the wurtzite tin carbide (11-20) surface (slab thickness 10.7 Å, H-passivated) was studied in PBEsol, where its ionization energy equals 4.54 eV.
Within PBE, MoWO6 (P4mm) is found to have a lattice constant a of 5.324 Å and a lattice constant c of 4.078 Å.
the Li2AgSn (110) surface (F-43m) (7.0 Å thick layer) was studied in PBEsol, where its density of states within about 0.2 eV of the Fermi level equals 0.444 states/eV per atom.
PdCo5NiAgIn4 (Pmm2) was studied in PBE, where its magnetic moment equals 0.54 μB per atom.
The neutral germanium vacancy (site 2 of 3) in Ge3SiO8 (P2) (relative to the pure elements, supercell of 24 atoms) was studied in MACE-MPA-0+D3(BJ) (machine-learned potential), where its formation energy equals 10.42 eV.
A free-standing 2D crystal of Pb3SnI8 (P2/m) (1-layer slab) was studied in PBE+D3, where its ionization energy equals 6.05 eV.
Within RPBE, the (001) surface of rock-salt CaSe (Fm-3m) (17.9 Å film) is found to have an electron affinity of 2.18 eV. As measured, CaSe (Fm-3m) has an electron affinity of 2.32 eV (temperature dependence of conductivity and thermionic emission).
Within MEAM (force field), L10 CuNi is found to have a volume of 11.4 Å³ per atom.